Computed values

Calculations on Ni substituting for Co in Ru3CoAl4 [P4/mmm] (1 in 4) with DFT-r2SCAN yield a lattice constant a of 2.956 Å, a lattice constant c of 11.76 Å, a mean distance from the doped site to its 8 nearest neighbours of 2.542 Å and a change in volume per atom of 0.254 %.
Calculations on monoclinic ZnHg₄Se₂Te₃ [Cm] with DFT-HSE06 (remark: doubtful: it includes the strain energy of another functional's geometry) yield an energy of mixing from Zn5Se2Te3 and Hg5Se2Te3 in the Imm2 structure of 4.233 meV/atom.
With DFT-r2SCAN, we obtain for orthorhombic W₂MoCo₃ [Pmm2] a lattice constant a of 2.671 Å, a lattice constant b of 3.537 Å, a lattice constant c of 8.239 Å, a density of 13.66 g/cm³, a mean distance to the nearest neighbour of 2.545 Å and a shortest distance between two atoms of 2.509 Å.
With BEEF-vdW, we obtain for MgFe4Sn6 [I-42m] (remark: doubtful: it includes the strain energy of another functional's geometry) an energy of formation of 0.1 eV per atom.
Calculations on Ge substituting for Au in Nb3Au [Pm-3n] (1 in 8) with HSE12s yield a density of states within about 0.4 eV of the Fermi level of 0.929 states/eV per atom.
With DFT-PBEsol, we obtain for the (010) facet of orthorhombic BeGeN₂ [Pna2₁] (film 5.9 angstroms in thickness) a computed smallest direct gap of 2.453 eV. In experiments on bulk BeGeN2 (Pmc21), the band gap is 4.9 eV (powder, diffuse reflectance).
With M05, we obtain for a substitutional ruthenium impurity at the aluminum site (RuAl) in rhombohedral perovskite LaAlO₃ (12.5% Ru-doped) (remark: doubtful) a computed widest gap near the Fermi level of 3.098 eV. As measured, undoped LaAlO3 (perovskite, R-3c) has a band gap of 5.6 eV.
Calculations on a neutral tin self-interstitial (Snᵢ) in cubic Sc₆Sn₂N [Fm3̄m] (calculated in a cell of 36 atoms) with r²SCAN-L yield a density of states within about 0.4 eV of the Fermi level of 1.020 states/eV per atom.
Calculations on a substitutional hydrogen impurity at the oxygen site (HO) (site 2 of 3) in monoclinic Ca₃TeO₆ [P2₁/c] (sublattice concentration 1/24) with DD-r²SCANH yield a computed widest gap near the Fermi level of 2.732 eV, a computed gap between filled and empty levels of 2.700 eV, a net spin moment of the cell of 1 μB and a largest spin moment on one atom of 0.145 μB.
Calculations on a neutral oxygen vacancy (VO) in cubic LaCu₇O₁₂ [Im3̄] (relative to the pure elements, supercell of 40 atoms) with MACE-MPA-0 (machine-learned potential) yield a defect formation energy of 1.0 eV.
With HISS, we obtain for the (112̄0) facet of rhombohedral TiMoC [R3m] (film 7.5 angstroms in thickness) (remark: doubtful: the cells may differ in a second way, such as a distortion that only some of them made, so their differences needn't come from the stated change) a density of states within about 0.2 eV of the Fermi level of 0.396 states/eV per atom.
With r²SCAN+D3(BJ), we obtain for a nanosheet of rhombohedral TiSTe [R3̄m] (1-layer-thick film) a mean distance to the nearest neighbour of 2.530 Å, a height between the outermost atoms of 3.079 Å and a lattice constant a of 3.590 Å.
Calculations on the (110) facet of cubic MgFeIr₂ [Fm3̄m] (film 4.3 angstroms in thickness) with DFT-HSE06 (remark: doubtful) yield a work function of 4.1 eV.
With r²SCAN+D3(BJ), we obtain for monoclinic BiTeO₃I [P2₁/c] an energy of formation of -1.2 eV per atom.
With HSE12s, we obtain for monoclinic Ta₅Se₈ [C2/m] a density of states within about 0.4 eV of the Fermi level of 0.374 states/eV per atom.
With DFT-PBEsol, we obtain for a substitutional germanium impurity at the arsenic site (GeAs) (site 3 of 6) in monoclinic InGa₃B₂As₆ [Pm] (sublattice concentration 1/12) a density of states within about 0.4 eV of the Fermi level of 0.143 states/eV per atom.